compound  space group  functional  atomic volume [Å³ per atom]  experimental value
orthorhombic Ti₃Bi₂Nd₂O₁₂  Aea2, orthorhombic  hybrid DFT (HSE06)  12.7  -
CsPrS2  P63/mmc  HSEsol  30.7  -
BaHgO2  R-3m  hybrid DFT (HSE06)  23.9  BaHgO2 (P6322): volume 20.59 Å³/atom (diffraction)
tetragonal CoCl₂  P4₂/nmc, tetragonal  r2SCAN+U+rVV10  23.7  CoCl2 (R-3m): volume 21.09 Å³/atom (diffraction)